Computed values

Q: What does r²SCAN give for IrGa₂Al₆ [No. 189]?
A: The N(E) within ~0.2 eV of EF is 0.277 states/eV per atom.

Q: What does HSE give for RbKLu2P2O [I4mm]?
A: The computed minimum direct band gap is 1.026 eV.

Q: What does HSE give for Ag₂Se (disilver selenide) [No. 63] (at the lattice parameters of Ag₂S) (remark: doubtful: it relaxed to a cell whose proportions differ from the given one's by over 8%)?
A: The computed minimum direct band gap is 1.612 eV, the modulus of rigidity (Hill average) is 6.51 GPa, the E_Hill is 18.27 GPa, the Poisson's ratio νH in the Hill approximation is 0.403, the longitudinal sound speed in the polycrystalline material is 2.346 km/s and the isotropic aggregate VS is 0.946 km/s.
Measurements on unstrained Ag2Se (P212121) find a band gap of 0.07 eV (approximate).

Q: What does LDA give for C₁₀H₄Cl₄N₂O₂ [No. 15] (at p = 4.5 GPa) (remark: doubtful: it relaxed to a cell whose proportions differ from the given one's by over 8%)?
A: The atomic volume is 10.4 Å³/atom.
In the lab, C10H4Cl4N2O2 (C2/c) at ambient pressure shows a volume of 13.57 Å³/atom (173 K, diffraction).

Q: What does HSE give for Nb₃Au₂ [No. 139] (under biaxial strain of +1% in the (001) plane)?
A: The N(E) within ~0.2 eV of EF is 0.489 states/eV per atom.

Task: estimate the AM05 result for Ca₃RhCu [No. 11] (under biaxial strain of +0.8% in the (100) plane) (remark: doubtful).
Answer: N(E) within ~0.2 eV of EF 0.358 states/eV per atom

Task: estimate the GGA-PBEsol result for Ba₄SnF₁₀ [No. 87].
Answer: computed bandgap 4.71 eV

Task: estimate the GGA-PBEsol result for Lu₂Mn₂O₇ [No. 227] (at p = 4 GPa).
Answer: max. atomic spin moment ms 2.767 μ_B

Q: What does PET-OMat-S (machine-learned potential) give for Ta₈V [No. 139]?
A: The atomic volume is 17.8 Å³/atom.

Q: What does HSE give for NiAgCu₂ [No. 10] (remark: doubtful: it includes the strain energy of another functional's geometry)?
A: The heat of formation is 0.19 eV/atom.

Task: estimate the HSE result for FeB-type hafnium monosilicide [No. 62].
Answer: heat of formation -0.88 eV/atom
Measurements on it find a formation enthalpy of -34 kcal/mol (298 K, listed as formation energy).

Q: What does GGA-PBEsol give for SrMg2Cd2 [I4/mmm]?
A: The heat of formation is -0.21 eV/atom.

Q: What does Stillinger-Weber (force field) give for Zn₇S₃Se₄ [No. 44] (under biaxial strain of +1% in the (001) plane)?
A: The strain-induced change in total energy is 1.477 meV atom⁻¹ and the mean in-plane stress (negative in compression) is 1.096 GPa.

Task: estimate the PET-OMat-S (machine-learned potential) result for MnCo₂Al₅ [No. 139] (remark: without LO-TO splitting).
Answer: highest optical phonon frequency at Γ 422 cm⁻¹

Q: What does MACE-MPA-0 (machine-learned potential) give for Ca₄As₂ClI [No. 160] (R3m-ordered, unlike-pair fraction 20%)?
A: The energy relative to the R3̄m ordering with 40% unlike pairs is 174.6 meV atom⁻¹.

Task: estimate the PET-OMat-S (machine-learned potential) result for Pt4Te [P-421c].
Answer: atomic volume 17.8 Å³/atom